{"compound": "Ca4TeSI2", "space_group": "P2/m", "system": "on the lattice of Ba4TeSI2", "method": "DFT (LDA)", "density of states within about 0.2 eV of the Fermi level [states/eV per atom]": 0.654}
{"compound": "intermetallic Co2RhAl", "space_group": "P4/mmm", "method": "r2SCAN-L", "density of states within about 0.2 eV of the Fermi level [states/eV per atom]": 0.987, "mean Fermi velocity [10⁵ m/s]": 2.367, "spin polarisation near the Fermi level [%]": -67.05, "largest spin moment on one atom [μB]": 1.719}
{"compound": "rubidium potassium oxide RbKO6", "space_group": "C2/m", "method": "DFT (r2SCAN)", "density of states within about 0.2 eV of the Fermi level [states/eV per atom]": 1.563}
{"compound": "Sb3Ga2N4As", "space_group": "R3m", "method": "PBEsol+D3(BJ)", "density of states within about 0.2 eV of the Fermi level [states/eV per atom]": 0.271}
{"compound": "Heusler CrFe2Ga", "space_group": "Fm-3m", "method": "DFT-PBEsol", "density of states within about 0.2 eV of the Fermi level [states/eV per atom]": 1.042, "mean Fermi velocity [10⁵ m/s]": 1.197, "spin polarisation near the Fermi level [%]": 84.42, "largest spin moment on one atom [μB]": 1.116}
{"compound": "GePdNi2Si2", "space_group": "P4mm", "system": "on the lattice of PtPdNi2Si2", "method": "hybrid DFT (HSE06)", "density of states within about 0.2 eV of the Fermi level [states/eV per atom]": 0.302}
{"compound": "intermetallic NbW", "space_group": "Cmmm", "method": "DFT (LDA)", "density of states within about 0.2 eV of the Fermi level [states/eV per atom]": 0.628, "mean Fermi velocity [10⁵ m/s]": 7.496}
{"compound": "intermetallic Ni2AuSn2", "space_group": "P3m1", "system": "pressurized to 6 GPa", "method": "hybrid DFT (HSE06)", "density of states within about 0.2 eV of the Fermi level [states/eV per atom]": 0.283}
{"compound": "intermetallic LaMnFePb2", "space_group": "I-4m2", "method": "PBEsol+SOC", "remark": "not the ground state", "density of states within about 0.2 eV of the Fermi level [states/eV per atom]": 1.033, "largest spin moment on one atom [μB]": 3.598, "largest orbital moment on one atom, in size [μB]": 0.166}
{"compound": "ZrTiAl6", "space_group": "P4/mmm", "method": "hybrid DFT (HSE06)", "remark": "doubtful", "density of states within about 0.2 eV of the Fermi level [states/eV per atom]": 0.517}
{"compound": "L10 AuCu", "space_group": "P4/mmm", "system": "-1% uniaxial strain along [100]", "method": "DFT (LDA)", "density of states within about 0.2 eV of the Fermi level [states/eV per atom]": 0.256, "mean Fermi velocity [10⁵ m/s]": 11.09}
{"compound": "Y4NS3", "space_group": "Cmmm", "method": "HISS", "density of states within about 0.2 eV of the Fermi level [states/eV per atom]": 0.308}
{"compound": "SrCuRuGe2", "space_group": "I-4m2", "method": "hybrid DFT (HSE06)", "density of states within about 0.2 eV of the Fermi level [states/eV per atom]": 0.501}
{"compound": "Mn3Co4Pb", "space_group": "I4/mmm", "method": "DFT (LDA)", "density of states within about 0.2 eV of the Fermi level [states/eV per atom]": 0.753, "spin polarisation near the Fermi level [%]": 77.21, "largest spin moment on one atom [μB]": 3.114}
{"compound": "L1₁-ordered PtCu", "system": "+4.5% (11-20) biaxial strain, out-of-plane dimension fixed", "method": "HSE03", "density of states within about 0.2 eV of the Fermi level [states/eV per atom]": 0.350, "mean Fermi velocity [10⁵ m/s]": 9.592, "energy relative to the unstrained cell [meV/atom]": 69.02, "mean in-plane stress, positive in tension [GPa]": 15.78}
{"compound": "intermetallic Mg2AuIn", "space_group": "P4/mmm", "method": "DFT (r2SCAN)", "density of states within about 0.2 eV of the Fermi level [states/eV per atom]": 0.308, "mean Fermi velocity [10⁵ m/s]": 12.56, "Drude plasma energy (mean over directions) [eV]": 8.798, "Drude plasma energy (in the basal plane) [eV]": 8.584, "Drude plasma energy (along c) [eV]": 9.210, "resistivity times mean free path, ρλ (mean over directions) [10⁻¹⁶ Ω m²]": 8.775}
{"compound": "HfRh4Zn2Al", "space_group": "P4/mmm", "method": "DFT (r2SCAN)", "density of states within about 0.2 eV of the Fermi level [states/eV per atom]": 0.203}
{"compound": "Hf3Zn2In", "space_group": "P4/mmm", "system": "+0.5% uniaxial strain along [001]", "method": "OFR2", "density of states within about 0.2 eV of the Fermi level [states/eV per atom]": 0.740}
{"compound": "Ga2AsBi", "space_group": "R3m", "method": "DFT (LDA)", "density of states within about 0.2 eV of the Fermi level [states/eV per atom]": 0.092}
{"compound": "manganese ruthenium antimonide MnRu2Sb", "space_group": "Fm-3m", "experiment": "ordered moment = 4.4 μB (for Mn, neutron diffraction)", "method": "DFT-PBEsol", "density of states within about 0.2 eV of the Fermi level [states/eV per atom]": 0.655, "mean Fermi velocity [10⁵ m/s]": 2.775, "spin polarisation near the Fermi level [%]": 95.40, "largest spin moment on one atom [μB]": 3.492}
{"compound": "FeB", "space_group": "P-6m2", "system": "+2.25% biaxial strain in the (11-20) plane", "method": "MS-PBEl", "density of states within about 0.2 eV of the Fermi level [states/eV per atom]": 0.427, "mean Fermi velocity [10⁵ m/s]": 3.706, "energy relative to the unstrained cell [meV/atom]": 15.32, "mean in-plane stress, positive in tension [GPa]": 13.41}
{"compound": "intermetallic CoSn4", "space_group": "Ccce", "system": "in the AuSn4 lattice", "method": "hybrid DFT (HSE06)", "density of states within about 0.2 eV of the Fermi level [states/eV per atom]": 0.465}
{"compound": "Nb5Al", "space_group": "Cmmm", "method": "r2SCAN+D3(BJ)-ATM", "density of states within about 0.2 eV of the Fermi level [states/eV per atom]": 0.845}
{"compound": "Sn2Si7C", "space_group": "R3m", "system": "+0.75% biaxial strain in the (0001) plane", "method": "DFT (r2SCAN)", "density of states within about 0.2 eV of the Fermi level [states/eV per atom]": 0.076, "energy relative to the unstrained cell [meV/atom]": 1.341, "mean in-plane stress, positive in tension [GPa]": 1.450}